Computed values

| Formula | Space group | System | Functional | Remark | Result | experimental value |
|---|---|---|---|---|---|---|
| BaO4PbSn | Cmc2_1, no. 36 | - | r2SCAN0 | - | calculated direct band gap 5.407 eV | - |
| LaY2Zn6Al6 | Fmmm | - | r2SCAN meta-GGA | - | formation energy from the elements -0.48 eV/atom | - |
| HfN3NbTi | P3m1, no. 156 | - | SCAN | - | calculated bandgap 0.00 eV | - |
| CGeSi6 | Amm2, no. 38 | ε_[001] = -1.5%, uniaxial | HSE06 hybrid DFT | - | calculated bandgap 0.00 eV | - |
| FePSe | Immm | on the lattice of TiPSe | DFT (PBEsol) | - | ⟨dNN⟩ 2.477 Å; mean Fe-site bond distance (CN = 9) 2.567 Å | - |
| double perovskite La2NaO6Ta | - | biaxially strained by -1% in the (001) plane | DFT (PBEsol) | - | average volume per atom 13.6 Å³ per atom | - |
| CNb2Si | P6_3/mmc, no. 194 | - | OFR2 | - | formation energy from the elements -0.64 eV/atom | - |
| GaHfNiPd | F-43m, no. 216 | at the lattice parameters of TiPdNiGa | MS-B86bl | - | net magnetic moment μ 0.00 μB per atom | - |
| KNaMnH6 | F-43m | - | rSCAN | - | maximum atom-resolved spin moment 3.046 Bohr magnetons | - |
| beta-Li3O4Ta | - | ε_[001] = +1%, uniaxial | DFT (PBEsol) | doubtful | directionally averaged hole effective mass (harmonic mean) 1.907 m_0 | - |
| AgAu3Cr2Pt2 | Fmmm, no. 69 | - | DFT (PBEsol) | - | longitudinal sound velocity vl (polycrystalline) 4.035 km/s; transverse elastic wave velocity in the polycrystal 1.889 km/s; ΘD (elastic) 253.2 K | - |
| Ag2Cr2S6Sn | C2/m, no. 12 | ordering with C2/m symmetry, 67% of pairs unlike | TASK | - | maximum atom-resolved spin moment 3.308 Bohr magnetons | - |
| Br3HgK | Pm-3m, no. 221 | - | DFT (PBEsol) | without LO-TO splitting | highest optical phonon frequency at Γ 158 cm-1 | - |
| HgLaPb | P6_3mc, no. 186 | - | DFT (PBEsol) | - | B0 55 GPa | - |
| In3Al2P4Sb | R3m | - | SevenNet-l3i5 (machine-learned potential) | - | Voigt–Reuss–Hill shear modulus 34.16 GPa; isotropic Young's modulus in the Voigt–Reuss–Hill (VRH) scheme 86.69 GPa; c11 111.3 GPa; c12 39.72 GPa; c13 36.13 GPa; c33 116.0 GPa | - |
| C6H16ClIN2Zn | C2/c, no. 15 | 2 GPa | r2SCAN+D3(BJ) | without LO-TO splitting | highest optical phonon frequency at Γ 3183 cm-1 | - |
| Ba4SSb2 | I4/mmm, no. 139 | - | HSE06 hybrid DFT | - | average volume per atom 43.6 Å³ per atom | - |
| Ag5ClSe2 | C2/m, no. 12 | +2.4% biaxial strain parallel to (001), zero out-of-plane strain | r2SCAN0 | - | calculated direct band gap 3.111 eV | - |
| HgMgSe3TeZn2 | P1, no. 1 | - | DFT (PBEsol) | - | configurational energy relative to the ordered Cm structure containing 67% unlike pairs -6.403 meV per atom | - |
| I2Sr2Te | R-3m, no. 166 | - | r2SCAN+D3(BJ) | - | calculated bandgap 3.20 eV | - |
| Hf2S4Se2Sn | P3m1, no. 156 | - | DFT-LDA | - | strong-absorption onset (α = 10 μm⁻¹) 1.676 eV; optical reflectivity at a wavelength of 589 nm 40.78 %; n at 589 nm 3.901; imaginary part of the refractive index at 589 nm 1.526; n at 193 nm 2.007; imaginary part of the refractive index at 193 nm 2.576 | - |
| Al2CoO8S | Cmmm, no. 65 | - | PET-OMat-S (machine-learned potential) | - | average volume per atom 8.7 Å³ per atom | - |
| Au5Zn | P-62m, no. 189 | - | HSE06 hybrid DFT | - | density of electronic states g(E) within roughly 0.2 eV on either side of the Fermi level 0.221 states/eV per atom | - |
| UFeAs2 | P4/nmm | +2% uniaxial strain along [100] | PBEsol+SOC | - | density of electronic states g(E) within roughly 0.2 eV on either side of the Fermi level 1.456 states/eV per atom; maximum atom-resolved spin moment 0.092 Bohr magnetons; largest single-atom μ_orb (magnitude) 0.126 Bohr magnetons | - |
| BaGe2Mn2 | I4/mmm, no. 139 | AFM, alternating (100) planes | r2SCAN meta-GGA | - | calculated bandgap 0.00 eV | - |
| CH6F6N3Bi | R-3m, no. 166 | - | HISS | - | calculated direct band gap 3.178 eV | - |
| brookite TiO2 | Pbca | -0.75% biaxial strain in the (001) plane | r2SCAN meta-GGA | - | maximum distance from Ti to its first-shell neighbors 2.053 Å; strain along the (001) plane normal 0.750 % | - |
| Bi2C4Li6O16S | Fd-3, no. 203 | - | MACE-MPA-0 (machine-learned potential) | - | average volume per atom 11.4 Å³ per atom | - |
| Mg3S6Se2Zn5 | P3m1, no. 156 | - | r2SCAN meta-GGA | - | formation energy from the elements -1.17 eV/atom | - |
| Ga3BP4 | I-42m | at 6 GPa | r2SCAN meta-GGA | - | directionally averaged hole effective mass (harmonic mean) 0.264 m_0 | - |
| C11H8BrN3O | P-1, no. 2 | 4 GPa | rVV10 | - | average volume per atom 8.9 Å³ per atom | C11H8BrN3O (P-1) at ambient pressure: volume 10.80 Å³/atom (173 K, diffraction) |
| C6H10O6 | C2, no. 5 | - | evGW0@r2SCAN | - | calculated bandgap 8.64 eV | - |